Calculated properties

## Cs2Pb2Br3I3 [Pmm2], on the lattice of Cs2Pb2Cl3I3
HSE06@PBE results
theoretical min. direct gap: 1.930 eV
expt.: Cs2Pb2Br3I3 (alloy, Pnma): band gap = 2.17 eV (film, 295 K, optical absorption)